1. As1 La1 O6 Pt1 [P312]: HISS cell volume per atom 12.7 Å^3/atom
2. S1 Se3 Te2 Ti3 [P3m1]: r2SCAN+D3(BJ) cell volume per atom 23.1 Å^3/atom
3. ordered MgSe0.5Te0.5 [R-3m], at 1 GPa: PET-OMAD-S (machine-learned potential) cell volume per atom 22.5 Å^3/atom
4. B2 Ba1 Ge1 O6 [R-3], +0.75% uniaxial strain along [0001]: r2SCAN+D3(BJ) cell volume per atom 11.7 Å^3/atom
5. intermetallic ZnPt2In [Pmm2]: r2SCAN meta-GGA cell volume per atom 16.0 Å^3/atom
6. Hf2TiN3 [Immm]: HSE06 hybrid DFT cell volume per atom 10.9 Å^3/atom
7. Ag6InSn [P-6m2]: GAM cell volume per atom 20.2 Å^3/atom
8. B2 Ba1 Mg1 O5 [C2]: r2SCAN+D3(BJ) cell volume per atom 12.9 Å^3/atom
9. As1 Ca4 O1 Sb1 [I4mm]: DFT (PBEsol) cell volume per atom 23.7 Å^3/atom
10. Ba3SnS4 [Pmm2], at 8 GPa: DFT (PBEsol) cell volume per atom 25.1 Å^3/atom
11. alpha-SnS, at 2 GPa: PET-OMAD-S (machine-learned potential) cell volume per atom 22.2 Å^3/atom; vs experiment: SnS (Pnma) at ambient pressure: volume = 24.31 Å³/atom (diffraction)
12. intermetallic PtAu2 [C2/m], -2.4% uniaxial strain along [100]: HSE06 hybrid DFT cell volume per atom 16.7 Å^3/atom
13. BaCu2 [P6/mmm]: r2SCAN meta-GGA cell volume per atom 24.6 Å^3/atom
14. Hf2N2O [I4/mmm]: SevenNet-l3i5 (machine-learned potential) cell volume per atom 17.4 Å^3/atom
15. ordered ZnS0.2Te0.8 [I-4]: HSE06 hybrid DFT cell volume per atom 27.0 Å^3/atom
16. Ge1 Li2 Pb1 S3 Se1 [Cm], +1% biaxial strain in the (010) plane: DFT-LDA cell volume per atom 20.7 Å^3/atom
17. Ge1 O4 Zr1 [Cmmm], at 6 GPa: DFT (PBEsol) cell volume per atom 10.8 Å^3/atom; vs experiment: Ge1 O4 Zr1 (I41/a) at ambient pressure: volume = 10.41 Å³/atom (diffraction)
18. rutile-type CaBr2: SevenNet-0 (machine-learned potential) cell volume per atom 34.7 Å^3/atom; vs experiment: CaBr2 (Pnnm): volume = 32.74 Å³/atom (diffraction)
19. potassium tantalum oxide KTaO3 [Amm2]: PET-OMAD-S (machine-learned potential) cell volume per atom 12.7 Å^3/atom; vs experiment: KTaO3 (Pm-3m): volume = 12.69 Å³/atom (298 K, diffraction)
20. beta-Ti3Au [Pm-3n]: DFT-LDA cell volume per atom 15.6 Å^3/atom; vs experiment: volume = 16.54 Å³/atom (diffraction)
21. Ca2AuGa3 [Cm]: r2SCAN meta-GGA cell volume per atom 21.1 Å^3/atom
22. intermetallic TiCu4Al [F-43m]: r2SCAN meta-GGA cell volume per atom 13.0 Å^3/atom
23. ordered WNbGe0.5Si3.5 [P4mm]: BEEF-vdW cell volume per atom 14.4 Å^3/atom
24. intermetallic TiNb5 [C2/m]: r2SCAN meta-GGA cell volume per atom 17.9 Å^3/atom